DFT results

* ordered In0.5Ga0.5Se, sheet, uniaxial ε = +2% along the shortest lattice translation: LDA (remark: without LO-TO splitting) highest optical phonon frequency at Γ 274 cm^-1
* NiRh4Al5 [P4/m]: PET-OMat-S (machine-learned potential) E_f -0.98 eV per atom
* Fe5Co3Ni2 [Cmmm]: PBE E_f 0.00 eV per atom
* InHF2 [P4/mmm, no. 123], -0.8% isotropic strain within the (001) plane: PBEsol mh* (harmonic average over directions) 0.565 m_e, energy relative to the unstrained structure 1.727 meV atom⁻¹, mean biaxial stress (tension positive) -2.064 GPa
* TiCu [P-6m2, no. 187]: MACE-MPA-0 (machine-learned potential) volume 14.5 Å³ per atom; vs experiment: TiCu (P4/mmm): volume = 14.08 Å³/atom (diffraction)
* wurtzite CdSe: RPBE G_Hill 14.78 GPa, Hill Young's modulus EH 39.44 GPa, elastic tensor component C11 60.77 GPa, elastic tensor component C12 32.28 GPa, elastic tensor component C13 25.84 GPa; vs experiment: shear modulus = 15.3 GPa, Young's modulus = 42 GPa, C11 = 74.1 GPa, C12 = 46.09 GPa (single crystal, 298 K), C13 = 39.3 GPa (at room temperature, on a single crystal)
* FeCoMn2 [Fm-3m, no. 225]: revPBE DOS near EF (about ±0.2 eV) 0.875 states/eV per atom, average band velocity magnitude at EF 2.843 10⁵ m/s, spin polarisation of the electronic states near the Fermi level 81.81 %, largest on-site spin moment 2.651 μB
* Zn3SeTe2 [Cmc21], +3% biaxial strain in the (001) plane: SevenNet-l3i5 (machine-learned potential) volume 28.7 Å³ per atom
* MgSnGe2N4 [Cm, no. 8]: LDA me* 0.53 m_e
* ordered Ga0.5Al0.5P [P3m1, no. 156], ordered P3m1 structure with 12% unlike-atom pairs: PET-OMat-S (machine-learned potential) E_f -0.52 eV per atom
* ordered Hg0.5Zn0.5Se [R3m, no. 160]: MACE-MPA-0+D3(BJ) (machine-learned potential) volume 26.0 Å³ per atom
* MoSe2, sheet: HSE06 electron affinity 3.84 eV
* ordered Ge0.3Si0.7 [Cm, no. 8], +2% isotropic strain within the (100) plane: PBE0@PBE theoretical E_gap 1.47 eV; vs experiment: Ge0.3Si0.7 (alloy, amorphous): optical gap = 1.5 eV (film, hydrogenated (a-SiGe:H), Tauc plot)
* RhCuAl2 [P4/mmm, no. 123], +2% isotropic strain within the (001) plane: PBEsol (remark: without LO-TO splitting) highest optical phonon frequency at Γ 371 cm^-1
* Ba2YCu3O8 [P4/mmm, no. 123]: PBEsol volume 12.1 Å³ per atom
* trirutile-type Li2TiF6, -0.5% [100] uniaxial strain: PBE energy relative to the unstrained structure 0.053 meV atom⁻¹, uniaxial tensile stress (negative in compression) -0.302 GPa
* LaNbC2 [R-3m, no. 166], in the YNbC2 lattice: LDA+U theoretical E_gap 0.00 eV
* GeSe, sheet, both in-plane lattice constants changed by -3%: PBE energy relative to the unstrained structure 13.14 meV atom⁻¹, mean normal membrane stress (tension positive) -1.784 N/m
* ordered Sn0.25Si0.25Ge0.5 [P-4m2, no. 115]: PBEsol volume 25.7 Å³ per atom
* rhombohedral BiFeO3 [R3c], at 7.5 GPa: PBEsol lattice constant a 5.479 Å, lattice parameter c 13.17 Å, density 9.103 g/cm³, average nearest-neighbour interatomic distance 1.995 Å, min. Fe–1NN distance 1.914 Å, longest Fe–X distance (X = first-shell neighbor) 2.054 Å; vs experiment: BiFeO3 (R3c) at ambient pressure: density = 8.37 g/cm³; BiFeO3 (rhombohedral perovskite, R3c) at ambient pressure: a = 5.56, c = 13.75 Å (298 K, X-ray diffraction)
* PbHfSi2O8 [Imm2]: TASK theoretical E_gap 2.49 eV
* ZrS2, sheet, both in-plane lattice constants changed by -2%: GFN1-xTB (tight binding) energy relative to the unstrained structure 6.979 meV atom⁻¹, mean normal membrane stress (tension positive) -1.405 N/m
* Mo2SSe3, sheet, +2.25% biaxial strain in its plane: CHGNet 0.3.0 (machine-learned potential) (remark: without LO-TO splitting) highest optical phonon frequency at Γ 341 cm^-1
* CoCuInSb [Pmn21, no. 31], biaxially strained by +2.4% in the (001) plane, cell otherwise fixed: PET-OMat-S (machine-learned potential) energy relative to the unstrained structure 11.77 meV atom⁻¹, mean biaxial stress (tension positive) 4.176 GPa